First-principles data

In the lab, RuGe (P213) shows a band gap of 0.15 eV (B20 cubic, ceramic, electrical resistivity). Calculations on B20 RuGe (space group P213) with HSE06 (remark: doubtful: the step to a band edge, which was taken from another method's bands, may not hold here) yield a theoretical smallest direct gap of 0.644 eV.
In the lab, MgSiN2 (Pna21) shows a smallest direct gap of 6.35 eV (film, optical transmittance). Calculations on chalcopyrite MgSiN2 (space group I-42d) with HSE06@PBE yield a theoretical smallest direct gap of 4.974 eV.
Calculations on a (11-20)-oriented PbSnSTe surface (space group R3m) (8.8 Å thick film) with HSE06@PBE yield a theoretical smallest direct gap of 1.538 eV.
When InAs (wurtzite, P63mc) is measured, the band gap is 0.44 eV (nanostructure, 300 K, polarized photocurrent spectroscopy). With HSE06, we obtain for a (10-10)-oriented wurtzite InAs surface (space group P63mc) (7.5 Å thick film) a theoretical smallest direct gap of 1.379 eV.
With PBE, we obtain for a (11-20)-oriented Ga3PAsSb surface (space group P3m1) (4.1 Å thick film) a theoretical smallest direct gap of 1.766 eV.
With PBEsol, we obtain for PbFI (space group P4/nmm) a theoretical smallest direct gap of 1.732 eV.
With HSE06@PBE, we obtain for a (001)-oriented Rb2CaH4 surface (space group I4/mmm) (14.6 Å thick film) a theoretical smallest direct gap of 4.327 eV.
Experiment gives bulk In2O3 (cubic bixbyite, Ia-3) a band gap of 2.7 eV (single crystal, photoemission). Calculations on a (100)-oriented In2O3 surface (space group C2/m) (19.3 Å thick film) with LDA yield a theoretical smallest direct gap of 0.672 eV.
With r²SCAN+D3(BJ), we obtain for InAl2As2Sb (space group Imm2) a theoretical smallest direct gap of 0.970 eV.
When MgSiAs2 (I-42d) is measured, the band gap is 1.83 eV. Calculations on chalcopyrite MgSiAs2 (space group I-42d) with HSEsol yield a theoretical smallest direct gap of 1.770 eV.
Calculations on a (11-20)-oriented GaAlN2 surface (space group P3m1) (9.5 Å thick film) with r²SCAN yield a theoretical smallest direct gap of 2.794 eV.
With revPBE+D3(BJ), we obtain for a sheet of BiSbSe3 (space group C2/m) (1 layer) a theoretical smallest direct gap of 1.132 eV.